DFT results

MgO (Fm-3m) by a learned potential, on a structure that the potential relaxed and DFT didn't -> volume by a learned potential, on a structure that it relaxed and DFT didn't 9.16 Å³ per atom, formation energy by a learned potential, on a structure that it relaxed and DFT didn't -3.124 eV per atom, energy above rivals by a learned potential, on a structure that it relaxed and DFT didn't -1609 meV per atom [lab value: volume = 9.34 Å³/atom (diffraction), formation enthalpy = -143.84 kcal/mol (fcc, 298 K)]